Task: estimate the r²SCAN+D3(BJ)-ATM result for Ca2Pd2TeSeO12 [C2].
Answer: heat of formation -1.4 eV atom⁻¹

Task: estimate the PBEsol result for ZrNb3Ta2Au4 [Amm2].
Answer: heat of formation -0.2 eV atom⁻¹

Q: What does r2SCAN give for Rh3Ni [Fmmm]?
A: The atomic volume is 13 A^3/atom.

Task: estimate the GAM result for a Ni atom occupying a Cu lattice site in stannite Cu2HgSnS4 (1 of 8 replaced) (remark: doubtful: it includes the strain energy of another functional's geometry).
Answer: substitution energy 0.6 eV

Q: What does HSE06 give for the (100) surface of Co3B [Pnma] (12.7 Å film) (remark: doubtful: the cells may be in different spin or electronic states, so their differences needn't come from the stated change)?
A: The net magnetic moment μ is 1.3 Bohr magnetons per atom.

Task: estimate the rVV10+SOC result for YSc2Ti3Pt3 [Amm2].
Answer: heat of formation -0.8 eV atom⁻¹

Task: estimate the rev-vdW-DF2 result for Hf2Zr2N3(110) [C2/m] (9.2 Å thick layer) (remark: doubtful: it includes the strain energy of another functional's geometry).
Answer: specific surface energy 2.6 J m⁻²

Q: What does PBEsol give for Li3Ba3SbBi2 [P-62m]?
A: The elastic tensor component C33 is 62.86 GPa, the elastic tensor component C44 is 26.97 GPa, the max. Γ phonon freq. (computed cell) is 259.7 cm-1, the Poisson's ratio (Hill) is 0.252, the longitudinal wave velocity of the polycrystalline aggregate is 3.089 km s⁻¹ and the transverse sound velocity vt of the polycrystalline aggregate is 1.778 km s⁻¹.

Q: What does r2SCAN give for ScCoCuIn [F-43m]?
A: The DOS within ~0.4 eV of EF is 0.380 states/eV per atom, the near-EF spin polarization is 6.01 % and the largest on-site spin moment is 1.724 μ_B.

Task: estimate the PBEsol result for SrHOCl [P63mc].
Answer: atomic volume 18 A^3/atom

Task: estimate the HSE06 result for a neutral Ru vacancy in Ta2W2Ru [I4/mmm] (25-atom cell).
Answer: DOS within ~0.4 eV of EF 0.327 states/eV per atom

Task: estimate the SOGGA result for a neutral Sn vacancy defect in Sc6Sn2O [Fm-3m] (36-site supercell, all Δμ = 0 relative to the elemental phases) (remark: doubtful: it includes the strain energy of another functional's geometry).
Answer: formation energy 4.0 eV

Q: What does r²SCAN0 give for MgVO3 [Cmcm]?
A: The computed energy gap between occupied and unoccupied states is 5.311 eV and the largest on-site spin moment is 0.798 μ_B.

Task: estimate the HSE06 result for neutral interstitial N in ScZrP2 [R-3m] (supercell of 52 atoms).
Answer: DOS within ~0.4 eV of EF 0.266 states/eV per atom

Q: What does r2SCAN give for MgRuO4 [Pnc2]?
A: The a is 5.034 Å, the b is 4.493 Å and the length of lattice vector c is 5.561 Å.

Q: What does r2SCAN give for Pt substituting for V in A15 V3Ir [Pm-3n] (1 in 24)?
A: The a is 4.763 Å, the mean dopant-site bond length (CN = 14) is 2.792 Å and the per-atom volume change ΔV/V0 is 0.455 %.

Task: estimate the PBEsol+D3(BJ) result for a neutral Sb antisite on the As site (site 2 of 3) in Al7As3Sb4 [R3m] (42-site supercell, all Δμ = 0 relative to the elemental phases) (remark: doubtful: it includes the strain energy of another functional's geometry).
Answer: formation energy 0.4 eV

Q: What does MACE-MPA-0 (machine-learned potential) give for MgLaAu2Zn2(10-10) [P-3m1] (3.9 Å thick layer)?
A: The specific surface energy is 1.0 J m⁻².

Task: estimate the r2SCAN result for MoMn2Ga [P4/mmm] (remark: doubtful).
Answer: atomic volume 15 A^3/atom

Task: estimate the PBEsol result for the (010) surface of Zr2Mo3Si4 [P21/c] (13.4 Å film).
Answer: DOS within ~0.2 eV of EF 0.608 states/eV per atom

Q: What does r²SCAN+D3(BJ) give for a nanosheet of Bi3Sb3S2Te7 [P1] (thickness of 2 layers)?
A: The computed VBM–CBM gap is 0.8 eV.

Task: estimate the HSE06 result for an Ag atom occupying an Au lattice site in TiAu2Al [Fm-3m] (1 of 16 replaced).
Answer: substitution energy 0.7 eV

Q: What does TM give for Pt2Si [I4/mmm]?
A: The DOS within ~0.4 eV of EF is 0.278 states/eV per atom.

When CdSe0.8Te0.2 (alloy, P63mc) is measured, the band gap is 1.56 eV (film, optical absorption).
Task: estimate the GAM result for Cd5Se4Te(100) [I-4] (4.9 Å thick layer).
Answer: computed VBM–CBM gap 1.4 eV

Q: What does HSE06 give for the (010) surface of HgZn2O3 [Fdd2] (5.1 Å film)?
A: The computed VBM–CBM gap is 3.2 eV.

Q: What does WC give for neutral interstitial Cu in NaSnGaF6 [P312] (supercell of 27 atoms)?
A: The computed energy gap between occupied and unoccupied states is 0.488 eV.

Q: What does MS1 give for LaPdAuIn(11-20) [R3m] (9.4 Å thick layer) (remark: doubtful: it includes the strain energy of another functional's geometry)?
A: The specific surface energy is 1.0 J m⁻².

Task: estimate the r2SCAN result for a neutral Ba vacancy (site 1 of 2) in Ba3YFe2O9 [P-3m1] (30-atom cell).
Answer: mean outward NN displacement Δr around the defect 0.016 Å and largest displacement of a host atom 0.137 Å

Q: What does r2SCAN give for LaIrGe(001) [P213] (12.9 Å thick layer)?
A: The DOS within ~0.2 eV of EF is 0.522 states/eV per atom.

Task: estimate the HSE06 result for Hf2PtNiSi2 [R3m].
Answer: a 4.186 Å, length of lattice vector c 20.50 Å, calculated density 10.68 g/cm^3, ⟨dNN⟩ 2.517 Å and mean interatomic distance between platinum and its 8 nearest neighbouring atoms 2.601 Å

Task: estimate the PET-OMat-S (machine-learned potential) result for a substitutional Hf dopant in bcc Ta (1 of 32 replaced).
Answer: substitution energy 0.4 eV

Q: What does PBEsol+D3 give for a Zn atom occupying a Ga lattice site in GaAl3As2Sb2 [P-4m2] (1 of 4 replaced) (remark: doubtful: it includes the strain energy of another functional's geometry)?
A: The substitution energy is 0.5 eV.